First-principles data

Sr2SnSe5 (space group No. 18) by r²SCAN+D4 → unit-cell parameter a 12.137 Å, cell parameter along the b axis 16.693 Å, cell length c 8.660 Å [experimental value: a = 12.057, b = 16.583, c = 8.639 Å (293 K, diffraction, on the paper's own axes)]
Bi2O2Se (space group No. 139) by r²SCAN0 → unit-cell parameter a 3.862 Å, cell length c 12.197 Å [experimental value: a = 3.88, c = 12.16 Å (tetragonal layered)]
monoclinic GeP by optB86b-vdW → unit-cell parameter a 15.033 Å, cell parameter along the b axis 3.673 Å, cell length c 9.176 Å, β 99.87 degrees [experimental value: a = 15.195, b = 3.634, c = 9.194 Å (single crystal, single-crystal X-ray diffraction, on the paper's own axes)]
CsCdInTe3 (space group No. 15) by DFT-PBEsol → unit-cell parameter a 12.553 Å, cell parameter along the b axis 12.553 Å, cell length c 24.350 Å, β 97.42 degrees
Ru2TiSi (space group No. 225) by RPBE → unit-cell parameter a 6.029 Å [experimental value: a = 5.96 Å (L2_1, powder, XRD Rietveld refinement)]
phenakite-type Li2MoO4 by BLYP → unit-cell parameter a 14.619 Å, cell length c 9.742 Å [experimental value: a = 14.24 Å]
Rb(H2SeO3)(HSeO3) (space group No. 19) by DFT-PBE → unit-cell parameter a 6.096 Å, cell parameter along the b axis 6.570 Å, cell length c 18.323 Å [experimental value: a = 5.899, b = 6.243, c = 17.909 Å (diffraction, on the paper's own axes)]
Th3P4-type Hf3N4 by rev-vdW-DF2 → unit-cell parameter a 6.687 Å [experimental value: a = 6.702 Å (powder)]